According to LDA (VWN), gallium(II) sulfide in P6_3/mmc (remark: doubtful: it includes the strain energy of another functional's geometry) has a relative energy vs. the R-3m polymorph of 231.1 meV atom⁻¹.
At the PBE+D3(BJ) level, BiSbCl in Cm shows a V/N of 31 Å³/atom.
According to PBE+D3(BJ), WMoSe2Te2 in Imm2 has a V/N of 22 Å³/atom.
According to r2SCAN meta-GGA, yttrium niobate in P2/c has a Hill shear modulus of 70.34 GPa, an E_VRH of 184.4 GPa, a νH of 0.310, a polycrystalline longitudinal sound velocity of 6.779 km s⁻¹ and a S-wave velocity of the polycrystalline material of 3.554 km s⁻¹.
According to DFT-LDA, Lu4Ti3O12 in R-3 has a calculated lowest direct band-gap energy E_dir of 2.640 eV.
At the DFT (PBEsol) level, Ba2HgH6 in I4/mmm shows an enthalpy of formation of -0.3 eV atom⁻¹.
At the r2SCAN meta-GGA level, CdZnSSe in P3m1 shows an a of 4.060 Å, a lattice constant c of 13.48 Å, a mass per unit volume of 4.987 g/cm³, a mean distance to the closest neighbouring atom of 2.441 Å, a minimum first-shell distance around Cd of 2.523 Å and a maximum first-shell Cd–neighbour separation r_max of 2.638 Å.
According to Stillinger-Weber (force field), wurtzite zinc(II) selenide has a single-crystal elastic constant C44 of 25.07 GPa.
According to MACE-MPA-0+D3(BJ) (machine-learned potential), K2LaScTe4 in C2/m has a wavenumber of the lowest-lying optical phonon at the Brillouin zone centre (negative if imaginary) of 59.07 cm-1.
At the r2SCAN meta-GGA level, CuAu-I ordered GaInAs2 in P-4m2 (-1% biaxial strain in the (001) plane) shows an E_strained − E_unstrained of 1.656 meV atom⁻¹ and a direction-averaged in-plane stress σip (positive for tension) of -0.993 GPa.
According to DFT (PBE), HfTi2V2N5 in R3m has an a of 3.024 Å, a lattice constant c of 36.70 Å, a mass per unit volume of 7.649 g/cm³, a mean distance to the closest neighbouring atom of 2.121 Å, a minimum first-shell distance around V of 2.090 Å and a maximum first-shell V–neighbour separation r_max of 2.098 Å.
According to DFT (PBEsol), a nanosheet of GeBi2Te4 (remark: doubtful) has a CBM depth below vacuum of 4.2 eV.
At the HSE03 level, titanium orthosilicate in F-43m shows a calculated lowest direct band-gap energy E_dir of 5.762 eV.
At the MACE-MPA-0 (machine-learned potential) level, SiSn in Pmma ([010] axis strained uniaxially by -3%) shows a wavenumber of the lowest-lying optical phonon at the Brillouin zone centre (negative if imaginary) of 66.96 cm-1.
According to DFT-LDA, Cd2SnGeO6 in R3 has a V/N of 12 Å³/atom.
At the r2SCAN meta-GGA level, hcp magnesium metal shows a V/N of 22 Å³/atom. Experimentally, it has a volume of 23.79 Å³/atom (diffraction).